{"formula": "SnBiBaTlTe5", "sg": "Cmc2_1, No. 36", "xc": "r2SCAN+rVV10", "bulk modulus [GPa]": 27}
{"formula": "NbAcRa2O6", "sg": "I4/m, No. 87", "xc": "HSE", "formation energy [eV per atom]": -2.99}
{"formula": "In3LiAs2Se2", "sg": "P-4m2, No. 115", "xc": "r²SCAN", "atomic volume [Å3/atom]": 27.4}
{"formula": "Ni2YB2", "sg": "C2/c, No. 15", "xc": "r²SCAN", "G [GPa]": 74, "Young's modulus [GPa]": 194}
{"formula": "Hf2Li2As3", "sg": "R-3m, No. 166", "xc": "r²SCAN", "total magnetic moment per atom [μB per atom]": 0.00}
{"formula": "Al4Ca3Si2", "sg": "P-62m, No. 189", "xc": "r²SCAN", "formation energy [eV per atom]": -0.39}
{"formula": "MnCs2BrCl4", "sg": "P4/mmm, No. 123", "xc": "r2SCAN+U", "total magnetic moment per atom [μB per atom]": 0.00}
{"formula": "ZnNi3", "sg": "P6_3/mmc, No. 194", "xc": "r²SCAN", "total magnetic moment per atom [μB per atom]": 0.38}
{"formula": "CuLiF4", "sg": "P-3, No. 147", "xc": "r²SCAN", "formation energy [eV per atom]": -2.17}
{"formula": "RuSc3C4", "sg": "C2/m, No. 12", "xc": "GGA-PBE", "atomic volume [Å3/atom]": 11.6, "experimental value": "volume = 11.50 Å³/atom (293 K, diffraction)"}
{"formula": "Cu3CsO4", "sg": "P4/mmm, No. 123", "xc": "HSE", "calculated E_gap [eV]": 2.31}
{"formula": "TaTl4S4I", "sg": "P6_3, No. 173", "xc": "r2SCAN+rVV10", "ρ [g/cm^3]": 6.49, "energy relative to the most stable decomposition products [meV per atom]": 83, "E_coh [eV per atom]": 3.85}
{"formula": "elpasolite InKCs2F6", "sg": "Fm-3m, No. 225", "xc": "HSE", "atomic volume [Å3/atom]": 20.4}
{"formula": "InScLi2Br6", "sg": "P2_1, No. 4", "xc": "HSE", "calculated E_gap [eV]": 3.07}
{"formula": "Bi2Ba2O2Se3", "sg": "C2/m, No. 12", "xc": "GGA-PBE", "calculated min. direct gap [eV]": 1.41}
{"formula": "CuCeCsS3", "sg": "Cmcm, No. 63", "xc": "r2SCAN+rVV10", "atomic volume [Å3/atom]": 26.3}